Simulation summary

formula	symmetry	case	theory	remark	result	experiment
GaIn5SbAs5	Cm	-	DFT (PBE)	doubtful: it includes the strain energy of another functional's geometry	ΔEf -0.2 eV/atom	-
Sn5Ge5Si6	Cm	-	DFT (PBEsol)	-	distance from tin to the closest atom in its first coordination shell 2.554 angstrom; distance from tin to the furthest atom in its first coordination sphere 2.751 angstrom	-
ordered AlAs0.5Sb0.5	P-4m2	-	rVV10	doubtful: it includes the strain energy of another functional's geometry	ΔEf -0.3 eV/atom	-
Pt2NiRu	P4/mmm	on the lattice of RuNiCu2	WC	-	density of states N(E) averaged over approximately EF ± 0.2 eV 1.201 states/eV per atom; Fermi velocity averaged over the Fermi surface 3.660 10⁵ m/s; highest spin moment of any atom 0.000 Bohr magnetons	-
NbTe4	P4/mcc	-	TPSS	doubtful: it includes the strain energy of another functional's geometry	ΔEf -0.4 eV/atom	-
ordered Mg0.25Zn0.75O	P3m1	-2.4% biaxial strain in the (11-20) plane	PBE0@PBE	-	theoretical Eg (direct) 3.755 eV	Mg0.25Zn0.75O (alloy, wurtzite, P63mc): band gap = 3.8 eV (film, 300 K, optical absorption)
WPbS2Se2	Cm	-	DFT-LDA	-	theoretical band gap 0.0 eV	-
SnHfS4	Pc	-	DFT (PBE)	-	theoretical Eg (direct) 0.715 eV	-